First-principles data

| Formula | Symmetry | System | experimental value | Functional | Remark | Result |
|---|---|---|---|---|---|---|
| Nb2GaC MAX phase | P63/mmc, hexagonal | +1.5% biaxial strain in the (0001) plane | - | PBEsol | - | volume 14.4 A^3/atom |
| Ba2Zn2SiAl | P-6m2 | - | - | PBEsol | without LO-TO splitting | top zone-centre optical mode 262 cm-1 |
| BaSrAsI | R3m | +1.6% biaxial strain in the (11-20) plane, other dimensions held | - | MACE-MPA-0 (machine-learned potential) | - | frequency of the lowest Γ-point optical mode (negative values denote imaginary frequencies) 39.19 cm-1 |
| WSTe | R3m, rhombohedral | +1% biaxial strain in the (0001) plane | - | r2SCAN+D3(BJ) | without LO-TO splitting | top zone-centre optical mode 401 cm-1 |
| orthorhombic perovskite MgGeO3 | - | - | MgGeO3 (C2/c): volume = 10.88 Å³/atom (293 K, diffraction) | r²SCAN | - | volume 9.2 A^3/atom |
| Ta3Mo5 | C2, monoclinic | - | - | PBEsol | without LO-TO splitting | top zone-centre optical mode 257 cm-1 |
| Mg4CdZnO6 | C2/m, monoclinic | - | - | PBEsol | - | static k value 16.6 |
| Ta2NbWRu2 | Cmmm, orthorhombic | - | - | r2SCAN-L | - | D(E) averaged from about 0.2 eV below to about 0.2 eV above E_F 0.707 states/eV per atom |
| GaAlB2N4 | Amm2, orthorhombic | -2.25% biaxial strain in the (001) plane, other dimensions held | - | DD-r2SCANH | - | calculated lowest direct band-gap energy E_dir 5.308 eV |
| TiRh3 | Pm-3m | -3% uniaxial strain along [001] | - | PBEsol | without LO-TO splitting | top zone-centre optical mode 231 cm-1 |
| Rb3ZnF6 | P-1, triclinic | - | - | PBEsol | - | Debye temperature from elastic wave velocities 154.2 K |
| HfRuTiSi2 | I-4m2, tetragonal | - | - | LDA | - | volume 15.2 A^3/atom |
| Al5As3P2 | R3m | - | - | PBE0 | - | calculated band gap 2.71 eV |
| AgInAt4 | I-4, tetragonal | - | - | r²SCAN | without LO-TO splitting | top zone-centre optical mode 152 cm-1 |
| PdIn2 | I4/mcm, tetragonal | +0.8% biaxial strain in the (100) plane | - | r²SCAN | - | D(E) averaged from about 0.2 eV below to about 0.2 eV above E_F 0.358 states/eV per atom; E(ε) − E(0) 1.053 meV/atom; average in-plane stress (tensile positive) 0.858 GPa |
| γ-InSe | R3m | - | highest zone-centre phonon = 227 cm⁻¹ (gamma (layered), Raman) | r2SCAN+D3(BJ) | without LO-TO splitting | top zone-centre optical mode 228 cm-1 |